Simulation summary

Q: What does r2SCAN give for TiSi7C8 (space group P3m1)?
A: The computed largest gap near E_F is 0.994 eV and the computed ε(lowest unoccupied) − ε(highest occupied) is 0.994 eV.

Task: estimate the HSE06 result for a neutral Si-on-C antisite in GeSiCSn (space group I212121) (32-atom cell).
Answer: computed largest gap near E_F 0.562 eV and computed ε(lowest unoccupied) − ε(highest occupied) 0.562 eV

Task: estimate the PBEsol result for a lead substitutional on antimony (site 1 of 2) in Ni4Sb4TiZr2 (space group #121) (on 1 of 12 sublattice sites).
Answer: computed largest gap near E_F 0.298 eV and computed ε(lowest unoccupied) − ε(highest occupied) 0.000 eV

Task: estimate the HSE06 result for a gold substitutional on platinum in Hf2NiPtSi2 (space group #160) (on 1 of 4 sublattice sites).
Answer: computed largest gap near E_F 0.980 eV and computed ε(lowest unoccupied) − ε(highest occupied) 0.000 eV

Q: What does HSE06 give for Br12CoSc7 (space group #148)?
A: The computed largest gap near E_F is 1.925 eV and the computed ε(lowest unoccupied) − ε(highest occupied) is 0.848 eV.

Q: What does HSE06 give for O8SiZr3 (space group #121)?
A: The computed largest gap near E_F is 5.698 eV and the computed ε(lowest unoccupied) − ε(highest occupied) is 5.698 eV.

Q: What does HISS give for AsIrTe (space group #198)?
A: The computed largest gap near E_F is 1.764 eV and the computed ε(lowest unoccupied) − ε(highest occupied) is 1.764 eV.

Task: estimate the DD-r²SCANH result for Al6InN7 (space group #44).
Answer: computed largest gap near E_F 4.421 eV and computed ε(lowest unoccupied) − ε(highest occupied) 4.421 eV

Task: estimate the DD-PBE0 result for In3Al3PAs5 (space group Pm).
Answer: computed largest gap near E_F 1.223 eV and computed ε(lowest unoccupied) − ε(highest occupied) 1.223 eV

Q: What does PBE0@PBE give for NaAuO2 (space group P21/m)?
A: The computed largest gap near E_F is 3.643 eV and the computed ε(lowest unoccupied) − ε(highest occupied) is 3.643 eV.

In the lab, undoped B (phase not stated) shows a band gap of 1.5 eV (300 K).
Task: estimate the HSE06 result for S substituting for B (7-fold site) in alpha-B (space group R-3m) (2.08% S).
Answer: computed largest gap near E_F 1.594 eV and computed ε(lowest unoccupied) − ε(highest occupied) 0.000 eV

Task: estimate the evGW0@r²SCAN result for a neutral strontium vacancy (site 1 of 2) in N3Sr3V (space group #63) (supercell of 28 atoms) (remark: doubtful).
Answer: computed largest gap near E_F 1.138 eV and computed ε(lowest unoccupied) − ε(highest occupied) 1.138 eV

Q: What does HSE06 give for a beryllium substitutional on arsenic in As2Ge2Te5 (space group #164) (on 1 of 8 sublattice sites)?
A: The computed largest gap near E_F is 0.426 eV and the computed ε(lowest unoccupied) − ε(highest occupied) is 0.000 eV.

Task: estimate the r²SCAN+rVV10 result for monoclinic cobalt metagermanate (remark: doubtful: the cell isn't fully relaxed).
Answer: computed largest gap near E_F 0.826 eV and computed ε(lowest unoccupied) − ε(highest occupied) 0.826 eV

Q: What does HSE06 give for a neutral native cadmium interstitial in AlCdLa3S7 (space group #173) (supercell of 24 atoms)?
A: The computed largest gap near E_F is 1.564 eV and the computed ε(lowest unoccupied) − ε(highest occupied) is 1.202 eV.

Task: estimate the HSE06 result for Na2Mn3Cl8 (space group R-3m).
Answer: computed largest gap near E_F 4.751 eV, computed ε(lowest unoccupied) − ε(highest occupied) 4.751 eV and largest local magnetic moment (spin contribution) 4.567 μ_B

When undoped CuO2Y (phase not stated) is measured, the optical gap is 3.5 eV.
Task: estimate the DD-RSH-CAM result for a vanadium substitutional on copper in 2H-CuO2Y (on 1 of 8 sublattice sites) (remark: doubtful).
Answer: computed largest gap near E_F 1.911 eV

When InSe (P-6m2) is measured, the band gap is 1.31 eV (4 K, near-band-edge photoluminescence peak).
Task: estimate the DSH result for epsilon-indium monoselenide (space group #187).
Answer: computed largest gap near E_F 1.516 eV and computed ε(lowest unoccupied) − ε(highest occupied) 1.516 eV

Q: What does HISS give for CdNaS3Sb (space group #15)?
A: The computed largest gap near E_F is 2.824 eV and the computed ε(lowest unoccupied) − ε(highest occupied) is 2.824 eV.

Task: estimate the CAM-B3LYP result for a strontium substitutional on barium (site 1 of 2) in barium bromide (space group #157) (on 1 of 9 sublattice sites).
Answer: computed largest gap near E_F 7.924 eV and computed ε(lowest unoccupied) − ε(highest occupied) 7.924 eV

Q: What does PBEsol give for Cs3F3O3Te (space group #146)?
A: The computed largest gap near E_F is 2.858 eV and the computed ε(lowest unoccupied) − ε(highest occupied) is 2.858 eV.

When undoped Sr2SnO4 (Cmce) is measured, the optical gap is 4.6 eV (roughly, at an unstated temperature, by optical absorption).
Task: estimate the PBEsol result for a palladium substitutional on tin in strontium orthostannate (space group #64) (on 1 of 4 sublattice sites).
Answer: computed largest gap near E_F 1.788 eV and computed ε(lowest unoccupied) − ε(highest occupied) 1.788 eV

Q: What does HSE06 give for BeCu2Se4Si (space group #121)?
A: The computed largest gap near E_F is 1.780 eV and the computed ε(lowest unoccupied) − ε(highest occupied) is 1.780 eV.

As measured, undoped YVO4 (I41/amd) has an optical gap of 4.0 eV (approximate absorption edge).
Task: estimate the PBEsol result for a lutetium substitutional on yttrium in yttrium orthovanadate (space group #141) (on 1 of 6 sublattice sites).
Answer: computed largest gap near E_F 2.923 eV and computed ε(lowest unoccupied) − ε(highest occupied) 2.923 eV